Calculated properties

formula, symmetry, method, volume [Å³/atom], experiment
tetragonal NdCu₂Ge₂, "I4/mmm, tetragonal", r²SCAN, 17.4, -
OsSe2, Pnnm, HSE06+D3, 17.6, OsSe2 (Pa-3): volume 17.52 Å³/atom (diffraction)